With r2SCAN, we obtain for SnPbSr2O6(010) (P21/c, monoclinic) (slab thickness = 8.8 Å) an E_vac − E_CBM of 4.97 eV.

Calculations on Pb3SeTe2(010) (C2/c, monoclinic) (slab thickness = 13.4 Å) with PBEsol yield an E_vac − E_CBM of 3.95 eV.

Calculations on a neutral Se vacancy (site 1 of 4) in a sheet of Mo3S2Se4 (27-atom host supercell) with r2SCAN+D3(BJ)-ATM (remark: doubtful) yield an E_vac − E_CBM of 4.45 eV.

With HISS, we obtain for the (101) surface of RaFAt (P4/nmm) (8.3 Å film) an E_vac − E_CBM of 1.33 eV.

Calculations on the (100) surface of Ga4AlN3P2 (C2) (15.4 Å film) with r2SCAN yield an E_vac − E_CBM of 4.83 eV.

With HSE12, we obtain for a nanosheet of BSe (boron monoselenide) (R-3m, rhombohedral) (thickness of 4 layers) an E_vac − E_CBM of 2.52 eV.

Experimentally, GeS (Pnma) has an electron affinity of 4.11 eV (photoemission ionisation energy minus band gap). Calculations on the (11-20) surface of GeS (R3m) (7.5 Å film) with PBEsol+SOC yield an E_vac − E_CBM of 4.04 eV.

Calculations on a neutral O vacancy (next to 1 U) in a sheet of UB2O6 (uranyl metaborate) (27-atom host supercell) with HISS (remark: doubtful) yield an E_vac − E_CBM of 4.51 eV.